Calculated properties

Q: What does PBEsol give for lutetium nickel borocarbide (I4/mmm, #139)?
A: The a-axis lattice constant is 3.426 angstrom, the unit-cell edge length c is 10.50 angstrom, the crystal density is 8.782 g cm⁻³, the mean nearest-neighbour distance is 1.833 angstrom and the smallest interatomic separation is 1.489 angstrom.
In experiments on it, a = 3.463 Å (298 K).

Task: estimate the LDA result for boron incorporated on the silicon sublattice in GeSiO4 (Pc, #7) (1 in every 4 substituted).
Answer: a-axis lattice constant 4.871 angstrom, b 4.944 angstrom, unit-cell edge length c 8.318 angstrom, average distance from the dopant site to its 4 nearest neighbors 1.449 angstrom and atomic volume change ΔΩ/Ω0 -6.276 %

Q: What does r2SCAN give for N substituting for S in Mg2Zn2SSe3 (P3m1) (1 in 4)?
A: The a-axis lattice constant is 4.000 angstrom, the unit-cell edge length c is 13.20 angstrom, the average distance from the dopant site to its 4 nearest neighbors is 2.021 angstrom and the atomic volume change ΔΩ/Ω0 is -3.099 %.

Task: estimate the PBE+D3(BJ) result for B substituting for Be in BeBr2 (Ibam) (10% B).
Answer: a-axis lattice constant 5.516 angstrom, b 10.46 angstrom, unit-cell edge length c 5.532 angstrom and atomic volume change ΔΩ/Ω0 0.571 %

Q: What does LDA give for LiAg3 (I4/mmm, #139)?
A: The a-axis lattice constant is 3.933 angstrom, the unit-cell edge length c is 7.930 angstrom, the crystal density is 8.949 g cm⁻³, the mean nearest-neighbour distance is 2.781 angstrom and the smallest interatomic separation is 2.781 angstrom.

Task: estimate the PBE+D3(BJ) result for MoNbS2Se2 (P-6m2).
Answer: a-axis lattice constant 3.276 angstrom and unit-cell edge length c 12.34 angstrom

Task: estimate the PBEsol result for VNbO4 (Imm2, #44).
Answer: a-axis lattice constant 3.946 angstrom, b 6.147 angstrom, unit-cell edge length c 8.672 angstrom, crystal density 3.282 g cm⁻³, mean nearest-neighbour distance 1.857 angstrom and smallest interatomic separation 1.809 angstrom

Task: estimate the r2SCAN result for cobalt incorporated on the silicon sublattice (next to 1 C) in Si4CGe3 (R3m, #160) (1 in every 16 substituted).
Answer: a-axis lattice constant 3.741 angstrom, unit-cell edge length c 36.61 angstrom, mean dopant–nearest-neighbour distance 1.780 angstrom and atomic volume change ΔΩ/Ω0 -1.066 %

Task: estimate the PBE result for Ca2HfZrS6 (R3, #146).
Answer: a-axis lattice constant 6.795 angstrom and unit-cell edge length c 17.92 angstrom

Task: estimate the PBEsol result for carbon incorporated on the nitrogen sublattice (site 2 of 4) in HfZr5N6 (P2/m, #10) (1 in every 12 substituted).
Answer: a-axis lattice constant 5.581 angstrom, b 3.221 angstrom, unit-cell edge length c 7.881 angstrom, average distance from the dopant site to its 6 nearest neighbors 2.268 angstrom and atomic volume change ΔΩ/Ω0 0.660 %

Task: estimate the PBE result for Ti (Cmmm) (under +3% of biaxial strain in the (10-10) plane).
Answer: a-axis lattice constant 4.717 angstrom, b 7.774 angstrom and unit-cell edge length c 2.916 angstrom

Task: estimate the PBE result for hafnium incorporated on the scandium sublattice in ScTaB4 (Pmmm, #47) (1 in every 4 substituted).
Answer: a-axis lattice constant 3.103 angstrom, b 3.399 angstrom, unit-cell edge length c 5.386 angstrom, average distance from the dopant site to its 12 nearest neighbors 2.480 angstrom and atomic volume change ΔΩ/Ω0 0.258 %

Task: estimate the LDA result for indium incorporated on the silver sublattice in Ti2Ag (I4/mmm, #139) (1 in every 9 substituted).
Answer: a-axis lattice constant 2.813 angstrom, unit-cell edge length c 12.23 angstrom, average distance from the dopant site to its 12 nearest neighbors 2.886 angstrom and atomic volume change ΔΩ/Ω0 0.874 %

Q: What does PBE give for S substituting for N (site 8 of 8) in GeSn2N4 (Pm) (1 in 16)?
A: The a-axis lattice constant is 8.797 angstrom, the b is 3.398 angstrom, the unit-cell edge length c is 8.625 angstrom, the average distance from the dopant site to its 3 nearest neighbors is 2.458 angstrom and the atomic volume change ΔΩ/Ω0 is 4.706 %.

Task: estimate the PBE+D3(BJ) result for TiSnSe4 (P2/m).
Answer: a-axis lattice constant 5.837 angstrom, b 3.638 angstrom, unit-cell edge length c 6.603 angstrom, crystal density 5.715 g cm⁻³, mean nearest-neighbour distance 2.596 angstrom and β (conventional cell) 90.23 °

Q: What does PBE give for HfTiSi2 (Pmc2_1, #26)?
A: The a-axis lattice constant is 3.720 angstrom, the b is 5.145 angstrom, the unit-cell edge length c is 6.752 angstrom, the crystal density is 7.260 g cm⁻³, the mean nearest-neighbour distance is 2.538 angstrom and the smallest interatomic separation is 2.433 angstrom.

Task: estimate the r2SCAN result for TiCu6Ni (Pmm2, #25).
Answer: a-axis lattice constant 4.191 angstrom, b 5.205 angstrom, unit-cell edge length c 4.378 angstrom, crystal density 8.482 g cm⁻³, mean nearest-neighbour distance 2.499 angstrom and average distance d_avg from Ni to the 12 nearest atoms 2.546 angstrom

Q: What does PBE+D3(BJ) give for Hf2ZrSe6 (P-3m1, #164)?
A: The a-axis lattice constant is 3.725 angstrom and the unit-cell edge length c is 18.18 angstrom.

Task: estimate the PBEsol result for SnGe (P-3m1).
Answer: a-axis lattice constant 4.286 angstrom, unit-cell edge length c 7.210 angstrom, crystal density 5.540 g cm⁻³, mean nearest-neighbour distance 2.614 angstrom and shortest distance between non-H atoms 2.575 angstrom

Task: estimate the PBE result for Hf3As2S3 (P-62m, #189).
Answer: a-axis lattice constant 7.188 angstrom, unit-cell edge length c 3.693 angstrom, crystal density 7.853 g cm⁻³, mean nearest-neighbour distance 2.593 angstrom and smallest interatomic separation 2.498 angstrom

Q: What does PBE give for Na2LiF3 (P-3m1)?
A: The a-axis lattice constant is 3.182 angstrom, the unit-cell edge length c is 7.876 angstrom, the crystal density is 2.642 g cm⁻³, the mean nearest-neighbour distance is 2.235 angstrom and the smallest interatomic separation is 2.158 angstrom.

Task: estimate the r2SCAN result for ZnCd2Hg3S3Te3 (Cm, #8).
Answer: a-axis lattice constant 7.569 angstrom, b 13.13 angstrom, unit-cell edge length c 7.511 angstrom, crystal density 6.474 g cm⁻³, mean nearest-neighbour distance 2.541 angstrom and β (conventional cell) 109.6 °

Task: estimate the r2SCAN result for phosphorus incorporated on the oxygen sublattice (next to 1 Si) in sillimanite (Al2SiO5) (Pnma, #62) (1 in every 20 substituted).
Answer: a-axis lattice constant 7.779 angstrom, b 5.824 angstrom, unit-cell edge length c 7.697 angstrom, mean dopant–nearest-neighbour distance 2.090 angstrom and atomic volume change ΔΩ/Ω0 5.073 %

Q: What does PBEsol give for oxygen incorporated on the nitrogen sublattice in NbZrN2 (P-6m2, #187) (1 in every 18 substituted)?
A: The a-axis lattice constant is 3.040 angstrom, the unit-cell edge length c is 5.529 angstrom, the average distance from the dopant site to its 6 nearest neighbors is 2.268 angstrom and the atomic volume change ΔΩ/Ω0 is 0.141 %.

Task: estimate the r2SCAN result for ferroelectric LiNbO3 (R3c).
Answer: a-axis lattice constant 5.130 angstrom, unit-cell edge length c 13.89 angstrom, crystal density 4.654 g cm⁻³, mean nearest-neighbour distance 1.913 angstrom and smallest interatomic separation 1.879 angstrom
Experimentally, LiNbO3 (R3c) has a = 5.143, c = 13.844 Å (ferroelectric R3c, hexagonal setting, XRD) and a density of 4.644 g/cm³ (single crystal, 277 K).

Q: What does PBEsol give for lead incorporated on the gallium sublattice in In3GaP4 (Amm2, #38) (biaxial ε∥ = -0.75% on (001), doping level 1/4)?
A: The a-axis lattice constant is 4.048 angstrom, the b is 8.100 angstrom, the unit-cell edge length c is 11.85 angstrom, the average distance from the dopant site to its 4 nearest neighbors is 2.694 angstrom and the atomic volume change ΔΩ/Ω0 is 1.832 %.

Task: estimate the r2SCAN+rVV10 result for arsenic incorporated on the tellurium sublattice (site 3 of 3) in NbWSTe3 (P3m1, #156) (1 in every 12 substituted).
Answer: a-axis lattice constant 3.483 angstrom, unit-cell edge length c 13.72 angstrom, average distance from the dopant site to its 3 nearest neighbors 2.547 angstrom and atomic volume change ΔΩ/Ω0 -1.394 %

Q: What does PBE give for lead incorporated on the titanium sublattice in TiAlO3 (R-3, #148) (1 in every 8 substituted)?
A: The a-axis lattice constant is 5.014 angstrom, the unit-cell edge length c is 13.90 angstrom, the average distance from the dopant site to its 6 nearest neighbors is 2.428 angstrom and the atomic volume change ΔΩ/Ω0 is 3.481 %.

Task: estimate the PBE result for N substituting for O (site 1 of 10) in Ta3SbO10 (Pm) (5% N).
Answer: a-axis lattice constant 3.880 angstrom, b 3.874 angstrom, unit-cell edge length c 13.18 angstrom, average distance from the dopant site to its 2 nearest neighbors 2.047 angstrom and atomic volume change ΔΩ/Ω0 0.125 %

Q: What does PBE give for Zn2LaCP (P4mm, #99)?
A: The a-axis lattice constant is 3.975 angstrom, the unit-cell edge length c is 5.879 angstrom, the crystal density is 5.590 g cm⁻³, the mean nearest-neighbour distance is 2.286 angstrom and the average distance d_avg from P to the 8 nearest atoms is 2.851 angstrom.

Task: estimate the r2SCAN result for In substituting for Ge in ZrGeO4 (P4/nbm) (1 in 4).
Answer: a-axis lattice constant 5.157 angstrom, unit-cell edge length c 4.861 angstrom, average distance from the dopant site to its 4 nearest neighbors 2.048 angstrom and atomic volume change ΔΩ/Ω0 4.239 %

Task: estimate the PBEsol result for F substituting for O in MgO (Fm-3m) (1 in 16).
Answer: a-axis lattice constant 4.263 angstrom, average distance from the dopant site to its 6 nearest neighbors 2.222 angstrom and atomic volume change ΔΩ/Ω0 3.501 %